Simulation summary

* CuAlTe2 in I-42d, -0.75% uniaxial strain along [001]: HSE06 computed smallest direct gap 2.204 eV, hole mass (harmonic mean over directions) 0.320 m_e; vs experiment: unstrained CuAlTe2 (I-42d): band gap = 2.06 eV
* lead telluride in Cmcm: rev-vdW-DF2 computed smallest direct gap 0.950 eV; vs experiment: PbTe (rocksalt, Fm-3m): smallest direct gap = 0.32 eV (300 K, direct)
* zircon-type hafnium silicate, +0.5% biaxial strain in the (001) plane: PBEsol computed smallest direct gap 5.771 eV
* GaAlB2P4 in P3m1: HSE06 computed smallest direct gap 1.447 eV
* CdI3 in C2, +2.4% biaxial strain in the (100) plane, other dimensions held: DD-r2SCANH computed smallest direct gap 3.658 eV, median energy of the optical transitions 7.437 eV
* Ga3Al2AsNP3 in C2221, +1.5% biaxial strain in the (001) plane: HSE06 computed smallest direct gap 1.840 eV
* GaAl5P4Sb2 in Cm: rSCAN computed smallest direct gap 0.972 eV
* Cd2AuGaSe4 in I-42m: HSE06 computed smallest direct gap 0.791 eV
* MgAgCl3 in R-3: HSE06 computed smallest direct gap 4.658 eV
* Au2AlGaSe4 in I222, on the lattice of Au2AlGaS4: evGW@r2SCAN computed smallest direct gap 1.017 eV
* LiMgAsO4 in I-4: HSE06 computed smallest direct gap 6.327 eV, hole mass (harmonic mean over directions) 4.274 m_e
* CuAlSiO4 in I-4: HSEsol computed smallest direct gap 3.223 eV
* In5AlP4As2 in P3m1: HSE06 computed smallest direct gap 1.043 eV
* sulfur in Cmcm, at 4.5 GPa: TASK computed smallest direct gap 1.553 eV
* sodium chromate in R-3: HSE06 computed smallest direct gap 4.414 eV
* Ge3Sn3Si2 in Cm: HSE06 computed smallest direct gap 0.876 eV